Simulation summary

SCAN0 run on trigonal Ba3 Hf1 O9 Zr2 [P3̄m1, no. 164] finished: theoretical band gap Eg = 5.95 eV
HSE06 run on omega-Nb [P6/mmm] finished: minimum optical phonon frequency ω_min at the Γ point (imaginary modes negative) = -163.7 1/cm
r2SCAN run on L10 IrMn finished: unit-cell edge length a = 2.762 Å, c = 3.582 Å, crystallographic density Dx = 15.02 g/cm3, mean NN distance = 2.650 Å, distance from manganese to the closest atom in its first coordination shell = 2.650 Å, maximum distance from Mn to its first-shell neighbors = 2.762 Å; vs expt.: a = 2.726, c = 3.643 Å (diffraction)
PBEsol run on hexagonal C2 V3 Zn1 [P6₃/mmc, no. 194] finished: second-order elastic constant C33 = 311.3 GPa, second-order elastic constant C44 = 131.7 GPa, Hill-averaged Poisson ratio = 0.223, isotropic aggregate VP = 7.843 km s⁻¹, polycrystalline shear wave velocity = 4.683 km s⁻¹, Debye temperature from elastic constants = 700.4 K